Calculated properties

* CaFe₄Sb₁₂ skutterudite: revPBE+D3 average volume per atom 21.6 Å^3/atom
* rutile chromium(IV) oxide: vdW-DF3-opt2 average volume per atom 9.4 Å^3/atom; vs measured: volume 9.50 Å³/atom (diffraction)
* triclinic K₂Mn(SO₄)₂·2H₂O (P-1, No. 2): vdW-DF-cx average volume per atom 11.9 Å^3/atom; vs measured: volume 11.94 Å³/atom (diffraction)
* monoclinic Sr₂CaWO₆ (P2₁/c, No. 14): revTPSS average volume per atom 13.9 Å^3/atom; vs measured: volume 13.84 Å³/atom (293 K, diffraction)
* melilite-type dicalcium magnesium disilicate: SCAN average volume per atom 12.6 Å^3/atom; vs measured: volume 12.81 Å³/atom (diffraction)
* szomolnokite (FeSO4·H2O) (C2/c): r2SCAN average volume per atom 10.1 Å^3/atom; vs measured: volume 10.12 Å³/atom (193 K, diffraction)
* orthorhombic dicesium chromate (Pnma, No. 62): revPBE+D3 average volume per atom 22.5 Å^3/atom; vs measured: volume 20.71 Å³/atom (diffraction)
* orthorhombic Zn₂PN₃ (Cmc2₁, No. 36): revTPSS average volume per atom 10.5 Å^3/atom
* orthorhombic OsB2 (Pmmn): optB88-vdW average volume per atom 9.3 Å^3/atom; vs measured: volume 9.18 Å³/atom (diffraction)
* rocksalt silver monobromide (Fm-3m, No. 225): rev-vdW-DF2 average volume per atom 23.9 Å^3/atom; vs measured: volume 24.04 Å³/atom (diffraction)
* WOCl4 (I4): B3LYP (remark: it relaxed far from the starting structure) average volume per atom 47.1 Å^3/atom; vs measured: volume 23.94 Å³/atom (diffraction)
* hexagonal close-packed technetium: r2SCAN average volume per atom 14.2 Å^3/atom; vs measured: volume 14.30 Å³/atom (diffraction)